rhombohedral Ga5Al2As4P3 (R3m)
functional: r²SCAN
hole mass (harmonic mean over directions): 0.214 m_e

tetragonal RhCo6Pt (P4/mmm)
functional: MACE-MPA-0 (machine-learned potential)
energy of formation: 0.00 eV/atom

monoclinic MgSnP2O8 (C2/m), (010) in-plane biaxial strain of -1%
functional: r²SCAN
remark: doubtful
hole mass (harmonic mean over directions): 2.008 m_e

Au4ZnCdO8 (F-43m)
functional: PBEsol
remark: doubtful: the cells may be in different spin or electronic states, so their differences needn't come from the stated change
reflectance at 589 nm: 27.54 %
refractive index at 589 nm: 2.820
extinction coefficient at 589 nm: 0.988
refractive index at 193 nm: 1.283
extinction coefficient at 193 nm: 0.973

tetragonal CsLaSn2O6 (P4/mmm), uniaxial strain ε = -0.5% along [001]
functional: PBEsol
remark: doubtful
hole mass (harmonic mean over directions): 2.030 m_e

monoclinic NbSn3S5Se3 (Cm), at p = 1 GPa
functional: r²SCAN
density of states within about 0.4 eV of the Fermi level: 0.299 states/eV per atom

monoclinic ZrTaSnS6 (Cm)
functional: HSE06+D3(BJ)
remark: doubtful: it includes the strain energy of another functional's geometry
energy of formation: -1.15 eV/atom

orthorhombic Fe3SiO (Cmcm)
functional: PBEsol+DMFT
largest lasting moment of a d shell in the paramagnet: 2.120 μB
largest instantaneous moment of a d shell: 2.540 μB

RbAg2TlSe2 (P-3m1)
functional: HSE06
energy of formation: -0.56 eV/atom

hexagonal YAuO2 (P6_3/mmc), uniaxial strain ε = +3% along [11-20]
functional: PBEsol
hole mass (harmonic mean over directions): 0.746 m_e
energy relative to the unstrained cell: 5.633 meV/atom
uniaxial stress, positive in tension: 3.856 GPa

orthorhombic Zr2CrRh (Cmmm)
functional: PBEsol
net moment: 0.19 μB/atom

HfPdPb (F-43m)
functional: MACE-MPA-0 (machine-learned potential)
shear modulus (Hill average): 40.34 GPa
Young's modulus (Hill average): 107.5 GPa
elastic constant C11: 150.9 GPa
elastic constant C12: 84.21 GPa
elastic constant C44: 45.82 GPa
Poisson's ratio (Hill average): 0.332

hexagonal MnS2 (P6_3mc), (0001) in-plane biaxial strain of -2.4%
functional: rev-vdW-DF2
mean in-plane stress, positive in tension: -1.738 GPa

Sb4N6Se (Pnnm)
functional: HSE06
volume: 21.6 Å³/atom

tetragonal Gd2NBi (P4/nmm)
functional: PBEsol
density of states within about 0.2 eV of the Fermi level: 0.102 states/eV per atom
spin polarisation near the Fermi level: 60.20 %
shear modulus (Hill average): 33.24 GPa
Young's modulus (Hill average): 86.46 GPa
elastic constant C11: 126.5 GPa
elastic constant C12: 90.87 GPa

CdI2-type FeBr2, moments aligned ↑↑↓
functional: v2-sregTM
net moment: 0.44 μB/atom
expt.: FeBr2 (P-3m1): saturation moment per atom = 1.416 μB (in a saturating field, 4.2 K, magnetization above the metamagnetic transition at 3.15 T)

orthorhombic Na2UO4 (Pbam)
functional: r2SCAN+D4
hole mass (harmonic mean over directions): 3.318 m_e

PbMgSSe (R-3m)
functional: PET-MAD-S 1.6 (machine-learned potential)
bulk modulus: 60 GPa

WPbO4 (P213)
functional: r2SCAN+rVV10
calculated smallest direct gap: 4.833 eV
expt.: WPbO4 (I41/a): optical gap = 4.2 eV (room-temperature reflectance maximum)

cubic MgMo5Te8 (F-43m)
functional: vdW-DF3-opt1
remark: doubtful: the gap is so narrow that the bands may be crossed or inverted
calculated smallest direct gap: 0.184 eV

orthorhombic UPt (Cmcm), (001) in-plane biaxial strain of +1.2%
functional: TM
remark: doubtful: a label or description may not fit the structure that was computed
largest spin moment on one atom: 1.166 μB

tetragonal Y2MnPt3Si4 (P-4m2)
functional: PBEsol
density of states within about 0.2 eV of the Fermi level: 0.494 states/eV per atom
shear modulus (Hill average): 67.36 GPa
Young's modulus (Hill average): 178.4 GPa
elastic constant C11: 257.8 GPa
elastic constant C12: 108.6 GPa
elastic constant C13: 136.4 GPa

hcp Cd, at p = 3 GPa
functional: PBEsol
remark: without LO-TO splitting
top optical phonon: 131 cm-1

tetragonal MnCo5Ga2 (I4/mmm)
functional: PBEsol
volume: 11.2 Å³/atom